Relaxed structures from a DFT study of Si (Fd-3m) with Mg on 1.56% of the Si sites (7.7×10²⁰ cm⁻³); periodic array of neutral dopants, at the undoped r2SCAN lattice

They can include metastable forms, forms that only their symmetry keeps from distorting, and reference structures, such as a clean host or a free molecule. Many lattices were held, and may come from another functional.

A doped cell (1 Mg and 63 Si atoms, net moment 1.5 μB), relaxed in r2SCAN on the undoped crystal's lattice:
64
Lattice="10.8887 0 0 0 10.8887 0 0 0 10.8887" pbc="T T T"
Si 0.662 0.684 0.699
Si 6.147 0.681 0.699
Si 3.403 3.426 0.7
Si 8.849 3.402 0.676
Si 0.685 6.127 0.676
Si 6.124 6.128 0.676
Si 3.406 8.829 0.699
Si 8.848 8.852 0.676
Si 4.763 2.042 2.04
Si 7.486 4.765 2.038
Si 10.211 7.49 2.038
Si 2.045 10.212 2.04
Si 10.196 2.044 2.053
Si 2.043 4.78 2.054
Si 4.766 7.475 2.053
Si 7.502 10.211 2.053
Si 3.404 0.683 3.401
Si 8.849 0.683 3.401
Si 0.684 3.403 3.4
Si 6.124 3.403 3.402
Si 3.405 6.127 3.401
Si 8.849 6.128 3.401
Si 0.684 8.851 3.402
Si 6.124 8.852 3.401
Si 7.502 2.044 4.748
Si 4.765 4.78 4.748
Si 2.043 7.474 4.748
Si 10.196 10.211 4.748
Si 2.045 2.042 4.761
Si 10.211 4.765 4.764
Si 7.486 7.49 4.764
Si 4.763 10.212 4.762
Si 0.662 0.682 6.103
Si 6.147 0.684 6.103
Si 3.405 3.426 6.102
Si 8.849 3.403 6.126
Si 0.685 6.128 6.126
Si 6.124 6.127 6.126
Si 3.402 8.83 6.103
Si 8.849 8.852 6.126
Si 4.878 2.157 7.371
Si 1.932 10.101 7.374
Si 10.21 2.042 7.487
Si 2.045 4.766 7.487
Si 7.502 4.781 7.484
Si 4.763 7.489 7.487
Si 10.196 7.475 7.484
Si 7.487 10.213 7.487
Mg 3.407 0.684 8.844
Si 8.849 0.683 8.846
Si 0.662 3.425 8.847
Si 6.147 3.426 8.844
Si 3.405 6.127 8.845
Si 8.849 6.128 8.846
Si 0.662 8.829 8.844
Si 6.147 8.829 8.847
Si 7.487 2.042 10.205
Si 4.763 4.766 10.204
Si 10.196 4.78 10.206
Si 2.045 7.489 10.204
Si 7.501 7.475 10.207
Si 10.21 10.213 10.204
Si 1.933 2.154 10.317
Si 4.875 10.1 10.318
